## SnSiGe2 (11-20) surface in R3m, rhombohedral, 4.1 Å thick hydrogen-passivated film
PBEsol results
VBM depth below vacuum: 4.9 eV

## H2Al2SO3, neutral Al vacancy (4-fold site) in a sheet, 32-atom cell
PBEsol results
VBM depth below vacuum: 5.8 eV

## wurtzite BP (10-10) surface, film thickness 13.8 Å
rSCAN results
VBM depth below vacuum: 5.1 eV

## Cs2SnI6 in Fm-3m, (111) surface, 7.0 Å film
r2SCAN results
VBM depth below vacuum: 6.1 eV
measured: Cs2SnI6 (Fm-3m): ionisation energy 5.92 eV (approximate value, X-ray photoelectron spectroscopy)

## BaCaBi2S4F2, sheet
HSE06@PBE results
VBM depth below vacuum: 5.6 eV

## 3R-MoS2 in R3m, sheet, 3 layers
r2SCAN+D3(BJ) results
remark: doubtful
VBM depth below vacuum: 5.6 eV
measured: MoS2 (2H monolayer, P63/mmc): ionisation energy 6.02 eV (monolayer, UPS)

## In4NPAs2 (11-20) surface in R3m, rhombohedral, film thickness 10.2 Å
r2SCAN results
VBM depth below vacuum: 5.2 eV

## ZrHfO4 (1 0 0) surface in Pmmn, orthorhombic, film thickness 5.4 Å
PBE results
VBM depth below vacuum: 4.8 eV

## CdHg2Zn2Te5 in Cm, (010) surface, 8.8 Å film
LDA results
VBM depth below vacuum: 5.2 eV

## MoSeS, two-dimensional crystal
LDA results
VBM depth below vacuum: 5.8 eV

## In2Si2O7 in C2/m, (110) surface, 10.4 Å film
HSE06@PBE results
VBM depth below vacuum: 8.7 eV

## HgZnTe2 (11-20) surface in R3m, rhombohedral, film thickness 6.8 Å
PBE results
VBM depth below vacuum: 5.1 eV

## vacancy-ordered double perovskite PdRb2Cl6 (1 1 1) surface, film thickness 22.7 Å
HSE06 results
VBM depth below vacuum: 7.6 eV

## InScN2 (11-20) surface in R-3m, rhombohedral, film thickness 9.9 Å
HSE06 results
VBM depth below vacuum: 4.8 eV

## CaSrPBr (1 1 0) surface in P4/mmm, tetragonal, film thickness 12.3 Å
r2SCAN results
VBM depth below vacuum: 3.4 eV

## Al3Ga2As4Sb (11-20) surface in R3m, rhombohedral, film thickness 4.1 Å
PBE+D3(BJ) results
VBM depth below vacuum: 5.3 eV

## Al2AsSb in P3m1, (11-20) surface, 10.4 Å film
PBEsol results
VBM depth below vacuum: 5.1 eV

## GaInSbAs (11-20) surface in R3m, rhombohedral, film thickness 6.5 Å
PBEsol results
VBM depth below vacuum: 4.8 eV

## Bi3Sb3Se5S4, sheet
PBE results
VBM depth below vacuum: 5.7 eV

## K3P (0001) surface in P6_3/mmc, hexagonal, film thickness 15.2 Å
PBE results
VBM depth below vacuum: 2.1 eV

## GeSiO4 (0 1 0) surface in Cmmm, orthorhombic, film thickness 6.1 Å
PBE+D3(BJ) results
VBM depth below vacuum: 8.0 eV

## α-GaLiO2 (11-20) surface, film thickness 8.7 Å
PBE results
VBM depth below vacuum: 6.0 eV

## In2PAs in I-42d, (110) surface, 8.4 Å film
HSE06@PBE results
VBM depth below vacuum: 5.4 eV

## Y2ScInN4 in I4/mmm, (100) surface, 7.2 Å film
LDA results
VBM depth below vacuum: 3.6 eV